- Th4Pd15Zn [P4/mmm]: r²SCAN shear elastic modulus 55 GPa, modulus of elasticity 147 GPa
- triclinic ZrRh15Ni8O32 [P1, #1]: r2SCAN+U ρ_calc 7.00 g/cc, signed distance to the hull of all other phases (positive above) 76 meV/atom
- monoclinic C4S6 [P2_1/c, #14]: r2SCAN+rVV10 compression modulus 14 GPa
- Rh7TaSe36Cl24 [P1]: r2SCAN+rVV10 ρ_calc 4.26 g/cc, signed distance to the hull of all other phases (positive above) 51 meV/atom, cohesive energy (E_coh) 3.11 eV per atom
- monoclinic MoGaO4 [C2/m, #12], (20-1)-oriented surface: r2SCAN+U+rVV10 E_surf 0.98 J/m2
- tetragonal GaZnAg6 [P4/mmm, #123]: r²SCAN ρ_calc 9.67 g/cc, signed distance to the hull of all other phases (positive above) 36 meV/atom, cohesive energy (E_coh) 2.68 eV per atom, density of states at the Fermi energy 0.28 per eV per atom
- rhombohedral Pb2BaAs2 [R-3m, #166]: r2SCAN+rVV10 magnetization M 0.00 μB per atom
- Cu17Ag23 [P1]: r²SCAN formation enthalpy 0.11 eV per atom
- Y2Pt3In5 [Cmc21], (010) surface: r²SCAN E_surf 1.02 J/m2
- rhombohedral CuGdO3 [R-3c, #167]: HSE06 cell volume per atom 10.8 Å³ per atom
- orthorhombic NiScB4 [Pbam, #55], (211)-oriented surface: r²SCAN r²SCAN adsorption energy of O -2.165 eV
- trigonal magnesium tantalate [P321, #150]: r²SCAN cell volume per atom 11.0 Å³ per atom [experiment: MgTa2O6 (P42/mnm): volume = 11.38 Å³/atom (diffraction)]